NiPdIn2 (Pmm2), biaxially strained by -1% in the (001) plane / MACE-MPA-0 (machine-learned potential) / strain-induced change in total energy: 1.829 meV/atom / average in-plane normal stress (+ tensile, − compressive): -1.789 GPa
SiBr4 (C2/c), at 8 GPa / mBEEF / theoretical energy band gap: 4.7 eV
ZrVNbSb (I4/mmm) / r2SCAN+D3(BJ)-ATM / volume: 19 Å^3/atom
Ta2W3Mo2 (R-3m) / LDA / volume: 16 Å^3/atom
C12H8Br2AgN4 (P-1) / r2SCAN+D3(BJ) (remark: doubtful: the cells may be in different spin or electronic states, so their differences needn't come from the stated change) / heat of formation: 0.0 eV atom⁻¹
Fe2WCSn (P4/mmm) / PET-OMat-S (machine-learned potential) / C44: 58.85 GPa / VRH Poisson's ratio: 0.287 / aggregate compressional wave velocity VP: 4.997 km s⁻¹ / transverse sound velocity vt of the polycrystalline aggregate: 2.729 km s⁻¹ / θD from the mean sound velocity: 384.3 K
CuPbSeF (P4/nmm) / r²SCAN / heat of formation: -1.2 eV atom⁻¹
ScBiTe (P4/nmm) / HISS / volume: 27 Å^3/atom
InAlSb2 (R3m), biaxially strained by -2% in the (0001) plane / GGA-PBEsol / volume: 31 Å^3/atom
Ti2NbNi3Cu3Al3 (Imm2) / r²SCAN / volume: 13 Å^3/atom
InAl5As4Sb2 (P3m1) / PET-OMAD-S (machine-learned potential) / heat of formation: -0.3 eV atom⁻¹
AgFe2GaTe4 (Aem2) / BEEF-vdW (remark: not the ground state) / electronic density of states near the Fermi level (within about 0.4 eV): 0.838 states/eV per atom / spin polarization P close to the Fermi level: -44.48 % / largest on-site spin moment: 2.852 μ_B
LiLuS2 (R-3m) / LDA / average electron effective mass: 0.38 mₑ
skippenite (Bi2Se2Te) (R-3m), +3% biaxial strain in the (11-20) plane / HSE06+D3 / theoretical energy band gap: 1.3 eV [observed: unstrained Bi2Se2Te (alloy, R-3m): band gap = 0.25 eV (ARPES at 10-80 K)]
Cd6BeS3Te4 (R3m), at 2 GPa / HSE / length of lattice vector a: 4.271 Å / c-axis length: 74.35 Å / theoretical density: 5.472 g/cm³ / average distance from each atom to its closest neighbor: 2.557 Å / shortest bond length from Be to its first coordination sphere: 2.402 Å / longest Be bond length in the first coordination shell: 2.556 Å
β-USi2, (10-10) biaxial strain, ε∥ = +3%, ε⊥ = 0 / GGA-PBEsol / lowest optical-branch frequency at the BZ center (negative for an imaginary mode): 161.0 cm⁻¹
In2TeSe (P-6m2) / rev-vdW-DF2 / heat of formation: -0.4 eV atom⁻¹
Mg6MnO8 (Fm-3m) / PBEsol+DMFT / maximum long-time d-shell magnetic moment in the paramagnetic phase: 2.989 μ_B / instantaneous d-shell moment (maximum over sites): 3.190 μ_B
La2In2O4I3Br (I4mm) / OFR2 / average electron effective mass: 0.42 mₑ
UCu2Sn2 (P4/nmm) / rev-vdW-DF2 / electronic density of states near the Fermi level (within about 0.2 eV): 1.588 states/eV per atom / spin polarization P close to the Fermi level: 74.68 % / largest on-site spin moment: 2.416 μ_B
La8P4Se2S (C2/m), -1.6% strain applied along the [010] axis / HSE / electronic density of states near the Fermi level (within about 0.4 eV): 0.420 states/eV per atom / strain-induced change in total energy: 3.678 meV/atom / uniaxial tensile stress (negative in compression): -2.632 GPa
Ni2Se3 (R-3m), in the Pd2Se3 lattice / HSE / electronic density of states near the Fermi level (within about 0.2 eV): 0.565 states/eV per atom
WV2S2Se4 (P3m1) / rev-vdW-DF2 / electronic density of states near the Fermi level (within about 0.2 eV): 0.318 states/eV per atom / spin polarization P close to the Fermi level: -6.24 % / largest on-site spin moment: 0.804 μ_B
In2PbZnCl6 (R-3), in the In2PbMnCl6 lattice / HSE06+BSE / real part of the complex refractive index at 589 nm with excitonic effects: 2.345